DFT results

HfZr₂SiC₄ [P3m1] by PBEsol -> formation energy -0.09 eV/atom
Cu₂CdSnS₂Se₂ [C2], ε_biax = -0.75% in the (001) plane by r²SCAN -> lattice constant a 12.42 Å, lattice constant b 5.663 Å, lattice constant c 5.767 Å, density 5.316 g/cm³, mean distance to the nearest neighbour 2.375 Å, shortest distance from S to its first shell of neighbours 2.276 Å
HfTe [P6̄m2], at p = 4 GPa by WC -> density of states within about 0.2 eV of the Fermi level 0.124 states/eV per atom
CrVO4-type GaPO₄ by r²SCAN -> bulk modulus 125 GPa
Sn₃Ge₆Si [R3m] by r2SCAN+rVV10 -> volume 25.8 Å³/atom
Mg2Cd2SeS3 [Pmm2] by PBEsol -> volume 19.3 Å³/atom
ScGe₂InSe₅ [P3m1], in the unit cell of ScGe₂BiSe₅ by HSE06 -> calculated band gap 0.00 eV
Hf₃STe₅ [R3] by LDA -> density of states within about 0.4 eV of the Fermi level 0.241 states/eV per atom
Rh2CuSi [Immm] by LDA -> density of states within about 0.4 eV of the Fermi level 0.452 states/eV per atom
CaLa₂AgAl₃Ge₂ [Amm2] by r²SCAN -> formation energy -0.61 eV/atom
Ti₂MnRu [Fm3̄m] by rMS-RPBEl -> formation energy -0.52 eV/atom
W₂Co₆Al₃Cu [I4mm] by HSE06 -> volume 11.6 Å³/atom
CaPdN [P4₂/mmc] by PBEsol -> phonon-limited resistivity at 300 K 6.3 μΩ cm
Cd₅HgSe₄Te₂ [P3m1] by SCAN0 -> calculated band gap 1.30 eV
Ti5Co [Cmmm] by PBEsol -> density of states within about 0.2 eV of the Fermi level 1.348 states/eV per atom, shear modulus (Hill average) 45.31 GPa, Young's modulus (Hill average) 122.0 GPa, Poisson's ratio (Hill average) 0.346, longitudinal speed of sound in a polycrystal 5.941 km/s, transverse speed of sound in a polycrystal 2.884 km/s
PdNi₈ [I4/mmm] by EAM (force field) -> lowest optical phonon at the zone centre (negative if imaginary) 147.3 cm⁻¹
LaMoN3 [Pmc21] by r²SCAN -> formation energy -1.09 eV/atom
BaIn₂P₂ [R3̄m] by PBEsol -> formation energy -0.60 eV/atom
Sr₂FeNbO₆ [Fm3̄m] by WC (remark: not the ground state; doubtful: the run may have ended in a false, metastable or unconverged electronic or spin state) -> net magnetic moment 0.15 μB/atom
CaAu₃Al₂ [P6/mmm] by optB86b-vdW (remark: doubtful) -> density of states within about 0.4 eV of the Fermi level 0.414 states/eV per atom
AgBiO₃ [C2/m] by PBEsol -> volume 15.1 Å³/atom; vs expt.: AgBiO3 (R-3): volume = 14.81 Å³/atom (diffraction)
MoPt2-type VPt2 [Immm] by LDA -> density of states within about 0.2 eV of the Fermi level 0.702 states/eV per atom, mean Fermi velocity 4.553 10⁵ m/s
In₂S₂Te [I4₁md] by PBEsol (remark: doubtful) -> hole mass (harmonic mean over directions) 2.196 m_e
AuNO3 [R3c], on the lattice of AgNO3 by HSE12s (remark: doubtful: a control may not isolate what it is meant to, or may not be quite as described) -> calculated smallest direct gap 2.412 eV
pyrite-type SiO₂ [Pa3̄], at p = 1.5 GPa by r²SCAN -> static dielectric constant 14.2; vs expt.: SiO2 (amorphous, fused silica) at ambient pressure: static permittivity = 3.78
MgBiSbF₁₂ [P1], ε_biax = -1.5% in the (001) plane by rVV10 -> lowest optical phonon at the zone centre (negative if imaginary) 70.63 cm⁻¹
NaK₃TiS₄ [P4̄3m], in the unit cell of NaAg₃TiS₄ by HSE06 -> calculated band gap 2.40 eV
Zr₂LiS₄ [P2/m] by PBEsol -> electron-phonon coupling constant λ 0.453, electrons' mean free path at 300 K 3.828 nm
Li₃LaAs₂ [P3̄m1] by HSE06 -> calculated band gap 0.85 eV
CuInSe₂ [R3m] by PET-OMAD-S (machine-learned potential) -> shear modulus (Hill average) 19.10 GPa, Young's modulus (Hill average) 51.43 GPa, elastic constant C11 93.66 GPa, elastic constant C12 47.33 GPa, elastic constant C13 31.46 GPa, elastic constant C33 95.34 GPa; vs expt.: CuInSe2 (I-42d): shear modulus = 21.81 GPa (polycrystal, 295 K, from pulse-echo speeds of sound), Young's modulus = 58.94 GPa (polycrystal, 295 K, from pulse-echo speeds of sound)
Nb₅VCN₅ [P3m1] by PET-OMat-S (machine-learned potential) -> bulk modulus 303 GPa
NbPtSi [P4/nmm] by HSE06 -> calculated band gap 0.00 eV